Calculated properties

Calculations on tetragonal Bi2Pd (under uniaxial strain of -1.2% in the [110] direction) with DFT (LDA) yield a density of states N(E) averaged over approximately EF ± 0.2 eV of 0.394 states/eV per atom, an avg. Fermi velocity vF of 9.162 10⁵ m/s, an energy difference ΔE with respect to the unstrained lattice of 0.770 meV atom⁻¹ and a uniaxial stress (tension positive) of -0.758 GPa.
With PBEsol+SOC, we obtain for PtAuSn2 (P-3m1) a density of states N(E) averaged over approximately EF ± 0.2 eV of 0.490 states/eV per atom and an avg. Fermi velocity vF of 6.932 10⁵ m/s.
Calculations on MnPtNi2 (Pmmm) with DFT-PBE yield a density of states N(E) averaged over approximately EF ± 0.2 eV of 1.199 states/eV per atom, an avg. Fermi velocity vF of 2.334 10⁵ m/s, a spin polarisation near the Fermi level of -18.93 % and a largest atomic spin magnetic moment of 3.506 μB.
Calculations on Ni (Fm-3m) with DFT-PBE yield a density of states N(E) averaged over approximately EF ± 0.2 eV of 1.594 states/eV per atom, an avg. Fermi velocity vF of 2.928 10⁵ m/s, a spin polarisation near the Fermi level of -78.59 %, a largest atomic spin magnetic moment of 0.650 μB, a Voigt–Reuss–Hill shear modulus of 95.75 GPa and a Young's modulus E in the Hill approximation of 247.5 GPa. In the lab, it shows an ordered moment of 0.6 μB (for Ni, reduced to saturation at 0 K), a shear modulus of 76 GPa (electroformed) and a Young's modulus of 210 GPa (298 K).
Calculations on Pb2SiC (Cm) with DFT-PBE yield a density of states N(E) averaged over approximately EF ± 0.2 eV of 0.373 states/eV per atom.
Calculations on CeZr (R-3m) with DFT-PBE yield a density of states N(E) averaged over approximately EF ± 0.2 eV of 2.543 states/eV per atom and an avg. Fermi velocity vF of 2.451 10⁵ m/s.
With DFT-r2SCAN, we obtain for TiF (P42/mmc) (external pressure of 10 GPa) a density of states N(E) averaged over approximately EF ± 0.2 eV of 0.894 states/eV per atom and an avg. Fermi velocity vF of 2.899 10⁵ m/s.
With DFT-PBE, we obtain for MnCo3 (R-3m) ((0001) in-plane biaxial strain of -1.5%, no out-of-plane cell relaxation) a density of states N(E) averaged over approximately EF ± 0.2 eV of 1.161 states/eV per atom, an avg. Fermi velocity vF of 2.831 10⁵ m/s, a spin polarisation near the Fermi level of -39.35 % and a largest atomic spin magnetic moment of 2.630 μB. Measurements on unstrained Co0.75Mn0.25 (alloy, Fm-3m) find an ordered moment of 0.6 μB (for Co, average moment).
With PW91, we obtain for a sheet of MoReSe4 a density of states N(E) averaged over approximately EF ± 0.2 eV of 0.475 states/eV per atom.
Calculations on Ta2W3N5 (P-6m2) (with the lattice vectors of V2W3N5) with DFT (LDA) yield a density of states N(E) averaged over approximately EF ± 0.2 eV of 0.315 states/eV per atom.
Calculations on HfTiN2 (P4/mmm) with DFT-r2SCAN yield a density of states N(E) averaged over approximately EF ± 0.2 eV of 0.408 states/eV per atom and an avg. Fermi velocity vF of 7.378 10⁵ m/s.
Calculations on Zn2SmNd (Fm-3m) with DFT-r2SCAN yield a density of states N(E) averaged over approximately EF ± 0.2 eV of 3.334 states/eV per atom, an avg. Fermi velocity vF of 0.926 10⁵ m/s, a spin polarisation near the Fermi level of 83.12 % and a largest atomic spin magnetic moment of 5.696 μB.